DFT results

- potassium zinc trifluoride fluoroperovskite, uniaxially strained by -1.6% along [001]: DFT (PBE) lowest zone-centre optic mode frequency (negative when imaginary) 115.2 cm⁻¹, ε_∞ (isotropic average) 2.376, long-wavelength refractive index n_∞ averaged over polarisation directions 1.542, extraordinary minus ordinary refractive index -0.001 [measured: unstrained KZnF3 (Pm-3m): electronic permittivity 2.17 (single crystal, infrared reflectivity at room temperature), refractive index 1.53 (at 589 nm)]